At the DSH level, Cs2 H5 In1 [P4/mmm, tetragonal] (uniaxial [110] strain of -1%) shows a calculated band-gap energy of 3.72 eV.

According to SevenNet-0 (machine-learned potential), Cr1 Ni2 [Fmmm, orthorhombic] (remark: doubtful: it relaxed to a cell whose proportions differ from the given one's by over 8%) has an average volume per atom of 10.8 Å3/atom.

At the PBEsol level, As3 B2 Ga1 [P6$_{3}$mc, hexagonal] (+1% (0001) biaxial strain, out-of-plane dimension fixed) shows a mean density of states in a window of roughly ±0.4 eV centred on E$_{F}$ of 0.101 states/eV per atom, an E$_{strain}$ of 2.465 meV/atom and a ⟨σ$_{∥}$⟩ (tension positive) of 2.438 GPa.

Experiment gives Ag1 In1 Se2 (I-42d) a volume of 27.00 Å³/atom (diffraction). At the PBEsol level, Ag1 In1 Se2 [R$\bar{3}$m, rhombohedral] shows an average volume per atom of 21.7 Å3/atom.

According to r2SCAN, Y2C electride [R-3m] (+3.38% shear strain between [11-20] and [0001]) has an average nearest-neighbor distance of 2.482 Å, a minimum distance from C to its nearest neighbors of 2.482 Å and a longest C–neighbour distance in the first coordination sphere of 2.492 Å.

According to PET-OMAD-S (machine-learned potential), Ag2 Si3 [P$\bar{3}$m1, trigonal] has a min. optical phonon freq. at Γ (imag. as negative) of 72.36 1/cm.

At the r2SCAN level, MgCoNi3O8 [R-3m] (-1.5% biaxial strain in the (11-20) plane) shows a mean density of states in a window of roughly ±0.4 eV centred on E$_{F}$ of 0.636 states/eV per atom, an E$_{strain}$ of 3.466 meV/atom and a ⟨σ$_{∥}$⟩ (tension positive) of -3.791 GPa.

According to r2SCAN, Al4 Ga2 In1 P7 [Imm2, orthorhombic] has a hole conductivity effective mass (directional harmonic mean) of 0.369 m0.

According to PBEsol, Ta6WMo [Fmmm] has an average volume per atom of 17.0 Å3/atom.

At the rev-vdW-DF2 level, As3 Sb1 Se6 [P2$_{1}$/m, monoclinic] (+1.6% axial strain along [100] at fixed cross-section) shows a m$_{e}$* of 0.19 m0.

At the HSE06 level, Al1 As6 B1 Ga4 [P3m1, trigonal] shows a calculated band-gap energy of 0.72 eV.

According to LDA, Sc6CrIr5 [Immm] (at 6 GPa) has a net magnetic moment μ of 0.22 μB/atom.